DFT results

Experiment gives ZnO (wurtzite, P63mc) a thermal conductivity of 60 W/(m K) (300 K). When B3 ZnO is calculated with DFT (PBEsol), the directionally averaged lattice thermal conductivity κL at 300 K is 53.28 W m⁻¹ K⁻¹ and the average lattice thermal conductivity of the isotopically pure crystal at 300 K is 59.76 W m⁻¹ K⁻¹.
In the lab, CaZn2P2 (P-3m1) shows a thermal conductivity of 3.3 W/(m K) (295 K, experimental lattice thermal conductivity). When CaZn₂P₂ [P3̄m1, #164] is calculated with DFT (PBEsol), the frequency of the lowest Γ-point optical mode (negative values denote imaginary frequencies) is 92.90 cm-1, the directionally averaged lattice thermal conductivity κL at 300 K is 6.763 W m⁻¹ K⁻¹, the lattice thermal conductivity perpendicular to the c axis at 300 K is 7.640 W m⁻¹ K⁻¹, the lattice thermal conductivity in the c direction at 300 K is 5.009 W m⁻¹ K⁻¹ and the average lattice thermal conductivity of the isotopically pure crystal at 300 K is 6.987 W m⁻¹ K⁻¹.
We ran r2SCAN meta-GGA on MoP2 [P6/mmm] and found that its ΔEf is 0.59 eV/atom.
When TiH₂ [P4₂/mnm, #136] is calculated with r2SCAN meta-GGA, the ρ0λ along c is 36.57 10⁻¹⁶ Ω m² and the ΔE vs. fluorite phase is 210.2 meV atom⁻¹.
When TaTi₂B₆ [R3̄m, #166] is calculated with DFT-LDA, the density of states N(E) averaged over approximately EF ± 0.4 eV is 0.214 states/eV per atom.
In experiments on ZnS (α, wurtzite, P63mc) at ambient pressure, the electron mobility is 165 cm²/(V s) (in the basal plane). When hexagonal ZnS (at 16 GPa) is calculated with PBEsol on HSE06 bands with spin–orbit coupling (remark: doubtful), the 300 K electron mobility parallel to the basal plane is 288.1 cm²/Vs.
We ran DFT-LDA on LuRu₂Sn [Fm3̄m, #225] and found that its cell volume per atom is 16.4 Å3/atom.
When unstrained ZnSe (zincblende, F-43m) is measured, the band gap is 2.67 eV. We ran HSE06@PBE on cubic ZnSe (-2.4% biaxial strain in (001), no Poisson relaxation) and found that its calculated bandgap is 2.60 eV.
When MgZnTe2 [P3m1] is calculated with r2SCAN meta-GGA, the cell volume per atom is 31.2 Å3/atom.
When 2H-AlP is calculated with LAK, the cell volume per atom is 20.8 Å3/atom.
We ran r2SCAN meta-GGA on Mo₂ZrCN₂ [P3m1, #156] and found that its cell volume per atom is 10.9 Å3/atom.
In the lab, Ta2Si (I4/mcm) at ambient pressure shows a band gap of 0 eV (metallic, no gap). We ran WC on Ta₂Si [I4/mcm, #140] (at 4 GPa) and found that its calculated bandgap is 0.00 eV.
We ran DFT (PBEsol) on TaZrC₂ [I4₁/amd, #141] and found that its density ρ is 10.48 g cm⁻³, its average nearest-neighbour interatomic distance is 2.248 Å, its a-axis lattice constant is 4.541 Å, its c lattice constant is 9.100 Å and its average distance from the Ta site to its 6 nearest neighbors is 2.260 Å.
We ran DFT (PBEsol) on Ti₄CN₂ [I4/mmm, #139] and found that its density ρ is 5.101 g cm⁻³, its average nearest-neighbour interatomic distance is 2.065 Å, its a-axis lattice constant is 4.205 Å, its c lattice constant is 8.523 Å and its d_avg (Ti site to first-shell neighbours) is 2.100 Å.
Measurements on AlAs (F-43m) at ambient pressure find a thermal conductivity of 91 W/(m K) (300 K, handbook value). We ran PET-OMat-S (machine-learned potential) on zincblende AlAs (at 3 GPa) and found that its directionally averaged lattice thermal conductivity κL at 300 K is 76.02 W m⁻¹ K⁻¹ and its average lattice thermal conductivity of the isotopically pure crystal at 300 K is 76.02 W m⁻¹ K⁻¹.
As measured, SiC (P63mc) has a volume of 10.34 Å³/atom (diffraction). We ran PBEsol+D3(BJ) on 2H-SiC and found that its cell volume per atom is 10.3 Å3/atom.